Simulation summary

When PbSiO4 (F-43m) is calculated with DFT-PBEsol, the lowest q = 0 optical phonon frequency ν_opt (minus sign if imaginary) is -163.8 1/cm.
When BaSrCrNbO6 (F-43m) (spin-paired calculation) is calculated with RPA@r²SCAN, the total energy with respect to the ferromagnetically initialized calculation is 1378 meV per Cr atom.
When BaRuPtO6 (P312) is calculated with DFT-HSE06, the theoretical bandgap energy is 0.0 eV.
We ran DFT-r2SCAN on Au2CuSn4 (C2/m) (biaxially strained by +4.5% in the (010) plane, cell otherwise fixed) and found that its average DOS within approximately ±0.2 eV of the Fermi level is 0.381 states/eV per atom and its ⟨σ_∥⟩ (tension positive) is 5.325 GPa.
We ran MS2 on NaAu3HfTe4 (P-43m) and found that its enthalpy of formation is -0.4 eV atom⁻¹.
When TaV4W5 (P4/mmm) is calculated with optPBE-vdW, the volume is 15 Å³ per atom.
We ran rev-vdW-DF2 on arsenic telluride (C2/m) (remark: doubtful: it relaxed to a cell whose proportions differ from the given one's by over 8%) and found that its volume is 29 Å³ per atom.
When Au2AlGaO4 (R-3m) is calculated with HSE12s, the theoretical direct gap E_g,dir is 2.732 eV, the hole conductivity effective mass (directional harmonic mean) is 0.369 m_0, the Hill shear modulus is 73.35 GPa, the Hill Young's modulus E_H is 195.4 GPa, the C11 is 304.5 GPa and the C12 is 108.4 GPa.
We ran SevenNet-0 (machine-learned potential) on BaSrScNbO6 (R3) and found that its enthalpy of formation is -3.1 eV atom⁻¹.
When SrCu6As2 (P4/mmm) is calculated with DFT-HSE06, the theoretical bandgap energy is 0.0 eV.
When Zr2InN (P63/mmc) (+0.5% uniaxial strain parallel to [0001]) is calculated with MGGAC, the average DOS within approximately ±0.2 eV of the Fermi level is 0.400 states/eV per atom.
When carbon tetrafluoride phase II (under biaxial strain of +1.5% in the (001) plane) is calculated with HSE06+D3, the d_max from C to its first coordination shell is 1.326 Å and the ε_⊥ (normal to the (001) plane) is -0.864 %.
We ran SevenNet-l3i5 (machine-learned potential) on Nb5Ir7 (Pmm2) and found that its volume is 16 Å³ per atom.
When Hg2STe (I-42d) is calculated with DFT-PBEsol, the calculated density is 7.830 g cm⁻³, the mean distance to the closest neighbouring atom is 2.629 Å, the length of lattice vector a is 6.207 Å, the c-axis lattice parameter is 12.35 Å and the mean bond length between the Hg site and its 4 nearest neighbours is 2.688 Å.
When LaIrAs (I41md) (-4.5% uniaxial strain parallel to [100]) is calculated with DFT-HSE06 (remark: doubtful: the average over energy may be far from the value at the Fermi level itself, and can even change the other way), the average DOS within approximately ±0.2 eV of the Fermi level is 0.313 states/eV per atom.
We ran DFT-PBEsol on YGaCl6 (Fm-3m) (remark: without LO-TO splitting) and found that its highest Γ-point phonon frequency is 355 1/cm.
When ZnNi2Br6 (P-31m) (with the lattice vectors of CdNi2Br6) is calculated with HLE16, the m_e* is 2.10 m_0.
When MgNbVO6 (Cm) is calculated with PET-OMat-S (machine-learned potential) (remark: without LO-TO splitting), the highest Γ-point phonon frequency is 875 1/cm.
We ran MACE-MPA-0 (machine-learned potential) on Pb3Si3C8 (R3m) (remark: doubtful: it relaxed to a cell whose proportions differ from the given one's by over 8%) and found that its enthalpy of formation is 1.0 eV atom⁻¹.
When WMn3Te8 (R-3m) is calculated with N12-SX, the theoretical bandgap energy is 0.0 eV.
We ran DFT-r2SCAN on CaGdPTe (R3m) and found that its Θ_D (elastic) is 295.8 K.
When Ba3CaLa2N4 (Pm) (at a pressure of 1.5 GPa) is calculated with DFT-r2SCAN, the length of lattice vector a is 6.537 Å, the unit-cell parameter b is 3.768 Å, the c-axis lattice parameter is 10.43 Å, the calculated density is 5.194 g cm⁻³, the mean distance to the closest neighbouring atom is 2.590 Å and the shortest La–neighbor distance in the first coordination shell is 2.597 Å.
When ZnCu3O4 (Pm-3n) is calculated with BEEF-vdW, the reflectance at 589 nm is 25.32 %, the index of refraction n for 589 nm light is 1.991, the k at 589 nm is 1.311, the index of refraction n for 193 nm light is 1.505 and the k at 193 nm is 1.300.
When monoclinic zirconia (+4.5% shear deformation between [010] and [100]) is calculated with DFT-r2SCAN, the theoretical bandgap energy is 4.1 eV. When unstrained ZrO2 (P21/c) is measured, the band gap is 5.5 eV.
We ran RPA@PBEsol on Sc2Ag (I4/mmm) (remark: doubtful: it includes the strain energy of another functional's geometry) and found that its enthalpy of formation is -0.2 eV atom⁻¹.
We ran PET-MAD-S 1.6+D3(BJ) (machine-learned potential) on Fr2KI3 (P-3m1) (P3m1 ordering, 33% unlike pairs) and found that its C44 is 10.04 GPa, its highest Γ-point phonon frequency of the simulation cell is 116.3 1/cm, its ΔE relative to the P-3m1 ordered structure (33% unlike pairs) is 0.706 meV per atom, its ν_H is 0.270, its isotropic aggregate V_P is 1.993 km/s and its transverse wave speed c_T in a polycrystalline solid is 1.119 km/s.
When MgCuAgZn6 (Cm) (under biaxial strain of -0.75% in the (010) plane) is calculated with SevenNet-l3i5 (machine-learned potential), the strain-induced change in total energy is 0.328 meV per atom and the ⟨σ_∥⟩ (tension positive) is -0.472 GPa.
When MgLi2SiTe4 (I-42m) is calculated with DFT-HSE06, the m_e* is 0.36 m_0.
We ran CAM-B3LYP on C9H8BrNS (P-1) and found that its theoretical bandgap energy is 5.9 eV.
We ran HSE06+D3 on xenon (P63/mmc) (at a pressure of 1.5 GPa) and found that its C33 is 16.75 GPa, its C44 is 3.10 GPa and its ν_H is 0.325.
We ran MACE-MPA-0 (machine-learned potential) on ZrTi3SSe7 (Cm) (remark: doubtful: it includes the strain energy of another functional's geometry) and found that its enthalpy of formation is -1.2 eV atom⁻¹.
We ran DFT-r2SCAN on Ag2Rh5 (I4/mmm) and found that its enthalpy of formation is 0.1 eV atom⁻¹.